r2SCAN+rVV10 predicts that the palladium nickel phosphide PdNiP [No. 189] has a volume of 12.3 Å³ per atom.
r²SCAN predicts that Ba<sub>3</sub>Mg<sub>3</sub>Pd<sub>3</sub>ZnCd<sub>2</sub> [No. 8] has a volume of 27.8 Å³ per atom.
BEEF-vdW predicts that the rubidium magnesium rhodium chloride RbMgRhCl<sub>6</sub> [No. 149] has a volume of 29.2 Å³ per atom.
GGA-PBEsol predicts that the yttrium gallium hydride YGaH<sub>6</sub> [No. 166] (ε<sub>biax</sub> = +2% in the (0001) plane) has a volume of 8.5 Å³ per atom.
GGA-PBEsol gives wurtzite ZnO [P63mc] a volume of 11.9 Å³ per atom. When it is measured, the volume is 11.90 Å³/atom (293 K, diffraction).
PET-OMat-S (machine-learned potential) predicts that the indium gallium phosphide InGa<sub>2</sub>P<sub>3</sub> [No. 119] (ε<sub>biax</sub> = -1.2% in the (001) plane) has a volume of 22.3 Å³ per atom.
OFR2 predicts that Mo2SnN [R3m] has a volume of 14.6 Å³ per atom.
r²SCAN predicts that SrS2 [C2/c] has a volume of 25.7 Å³ per atom.